crystal & space group & case & theory & remark & highest-frequency Γ mode without LO–TO splitting [cm⁻¹] & lab value \\
\hline
CdSnSeTe & No. 156 & - & LDA & without LO-TO splitting & 162 & - \\
Zn2SSe & P3m1 & +1.6% biaxial strain in the (0001) plane, other dimensions held & SevenNet-0 (machine-learned potential) & without LO-TO splitting & 253 & - \\
delafossite CuGaO2 & No. 166 & pressure: 5 GPa & PET-OMAD-S (machine-learned potential) & without LO-TO splitting & 723 & CuGaO2 (rhombohedral delafossite, R-3m) at ambient pressure: highest zone-centre phonon = 729 cm⁻¹ (Raman spectroscopy) \\
hcp Y & - & - & CHGNet 0.3.0 (machine-learned potential) & without LO-TO splitting & 111 & - \\
2H delafossite CuAlO2 & - & - & PBEsol & without LO-TO splitting & 834 & CuAlO2 (delafossite, R-3m): highest zone-centre phonon = 767 cm⁻¹ (powder, Raman spectroscopy) \\
CdAs2O6 & P-31m & at 1.5 GPa & PBEsol & without LO-TO splitting & 727 & - \\
hcp Hf & P63/mmc & +4.5% shear strain between [0001] and [11-20] & r2SCAN & without LO-TO splitting & 102 & - \\
zinc blende BeSe & - & - & PBEsol & without LO-TO splitting & 509 & BeSe (F-43m): highest zone-centre phonon = 501 cm⁻¹ (film, Raman scattering) \\
moissanite-6H (SiC) & - & uniaxially strained by -0.8% along [0001] & PBEsol & without LO-TO splitting & 943 & unstrained SiC (3-layer polytype, F-43m): highest zone-centre phonon = 795 cm⁻¹ (Raman) \\
xenotime YPO4 & - & - & PET-OMAD-S (machine-learned potential) & without LO-TO splitting & 1028 & highest zone-centre phonon = 1058 cm⁻¹ (Raman) \\
Nb3W3Al2 & No. 155 & - & PET-OMAD-S (machine-learned potential) & without LO-TO splitting & 313 & - \\
TiAgAl2 & No. 123 & - & r2SCAN & without LO-TO splitting & 341 & - \\
LaGa2 & No. 191 & - & PET-OMAD-S (machine-learned potential) & without LO-TO splitting & 239 & - \\
hexagonal close-packed Mg & - & - & PBE & without LO-TO splitting & 246 & highest zone-centre phonon = 7.23 THz, or 241 cm⁻¹ (hcp, 290 K, Γ3+ mode, from force-constant fit to measured phonon data) \\
Ca2Pd2Ag & Immm & - & PET-OMAD-S (machine-learned potential) & without LO-TO splitting & 220 & - \\
Ru2IrNi & No. 156 & - & PBEsol & without LO-TO splitting & 276 & - \\
GaAlN2 & No. 156 & - & PBEsol & without LO-TO splitting & 700 & - \\
ScGaAl2N4 & No. 160 & - & PET-MAD-S 1.6 (machine-learned potential) & without LO-TO splitting & 791 & - \\
CdHgSeTe & No. 160 & - & PBEsol & without LO-TO splitting & 160 & - \\
B2AsSb & No. 160 & (11-20) in-plane biaxial strain of +4.5% & PBEsol & without LO-TO splitting & 617 & - \\
VZrTi2N4 & No. 123 & - & PET-OMat-S (machine-learned potential) & without LO-TO splitting & 633 & - \\
Ga2AlP2As & I-4m2 & - & PET-OMat-S (machine-learned potential) & without LO-TO splitting & 422 & - \\
BaAlGeH & No. 156 & pressure: 4 GPa & PBEsol & without LO-TO splitting & 1255 & BaAlGeH (P3m1) at ambient pressure: highest zone-centre phonon = 1250 cm⁻¹ (powder, infrared and inelastic neutron scattering) \\
NiPd & I41/amd & - & EAM (force field) & without LO-TO splitting & 243 & - \\
Si & - & pressure: 6 GPa & PBE & without LO-TO splitting & 533 & Si (Fd-3m) at ambient pressure: highest zone-centre phonon = 523 cm⁻¹ (298 K, Raman scattering) \\
Cr3Si-type Mo3Ir & - & with the lattice vectors of Nb3Ir & CHGNet 0.3.0 (machine-learned potential) & without LO-TO splitting & 94 & - \\
gamma-MoC & No. 187 & - & PBE & without LO-TO splitting & 592 & - \\
La3ScN & No. 221 & - & r2SCAN & without LO-TO splitting & 226 & - \\
AgNCO & No. 160 & - & PBEsol & without LO-TO splitting & 2186 & - \\
defect chalcopyrite CdIn2Te4 & I-4 & - & PET-OMAD-S (machine-learned potential) & without LO-TO splitting & 174 & CdIn2Te4 (I-42m): highest zone-centre phonon = 169 cm⁻¹ (infrared reflectivity) \\
ZrWC & No. 156 & - & PBEsol & without LO-TO splitting & 631 & - \\
B2 MgAg & Pm-3m & +4.5% biaxial strain in the (001) plane, other dimensions held & r2SCAN & without LO-TO splitting & 172 & - \\